DFT results

[DFT-PBEsol] cubic LiCa4B3N6 [Im-3m, No. 229], Sb incorporated on the Ca sublattice (Sb(Ca)), 25% Sb-doped: unit-cell parameter a = 7.178 Å, change in average atomic volume = 4.711 %
[DFT (r2SCAN)] CuAu-I-type MnPd, Pb incorporated on the Mn sublattice (Pb(Mn)), 1 out of 16: unit-cell parameter a = 2.895 Å, cell length c = 3.614 Å, average of the 12 shortest interatomic distances from the doping site = 2.849 Å, change in average atomic volume = 1.792 %
[DFT (r2SCAN)] monoclinic Sr2ScNbO6 (strontium scandium niobium oxide) [C2/m, No. 12]: unit-cell parameter a = 9.851 Å, lattice constant b = 5.699 Å, cell length c = 5.731 Å
[DFT (r2SCAN)] orthorhombic Rb2Cd5As4 (rubidium cadmium arsenide) [Cmcm, No. 63]: unit-cell parameter a = 12.50 Å, lattice constant b = 7.637 Å, cell length c = 12.56 Å [expt.: a = 12.432, b = 7.587, c = 12.507 Å (200 K, diffraction, on the paper's own axes)]
[DFT (r2SCAN)] rhombohedral PtCu3Al3 intermetallic [R3m, No. 160], Hg incorporated on the Al sublattice (Hg(Al)) (next to 9 Al and 3 Pt), 1 out of 12: unit-cell parameter a = 2.790 Å, cell length c = 43.57 Å, average of the 12 shortest interatomic distances from the doping site = 2.796 Å, change in average atomic volume = 1.401 %
[DFT (r2SCAN)] trigonal SrCuTeO6 [P312, No. 149]: unit-cell parameter a = 5.091 Å, cell length c = 5.428 Å
[DFT (r2SCAN)] monoclinic Y2Sc2In3N7 (yttrium scandium indium nitride) [C2/m, No. 12]: unit-cell parameter a = 5.754 Å, lattice constant b = 3.322 Å, cell length c = 18.89 Å
[DFT (r2SCAN)] cubic TiNiSb (titanium nickel antimonide) [F-43m, No. 216], Pb incorporated on the Sb sublattice (Pb(Sb)), 1 out of 8: unit-cell parameter a = 5.921 Å, average of the 4 shortest interatomic distances from the doping site = 2.632 Å, change in average atomic volume = 0.515 %
[DFT (r2SCAN)] tetragonal Zn5SeTe4 [I-4, No. 82]: unit-cell parameter a = 9.522 Å, cell length c = 6.022 Å, calculated density = 5.574 g/cm^3, mean nearest-neighbor separation = 2.556 Å, average bond length from Zn to its 4 closest atoms = 2.609 Å
[DFT (r2SCAN)] fergusonite LuNbO4 [C2/c, No. 15], Ca incorporated on the Lu sublattice (Ca(Lu)), 1 out of 4: unit-cell parameter a = 7.114 Å, lattice constant b = 10.88 Å, cell length c = 5.086 Å, average of the 8 shortest interatomic distances from the doping site = 2.405 Å, change in average atomic volume = 1.572 %
[DFT (r2SCAN)] tetragonal CaHfPd6 intermetallic [P4/mmm, No. 123], Ba incorporated on the Ca sublattice (Ba(Ca)), 1 out of 4: unit-cell parameter a = 4.062 Å, cell length c = 8.142 Å, average of the 12 shortest interatomic distances from the doping site = 3.001 Å, change in average atomic volume = 2.078 %
[DFT (r2SCAN)] cubic ScIrBi intermetallic [F-43m, No. 216]: unit-cell parameter a = 6.449 Å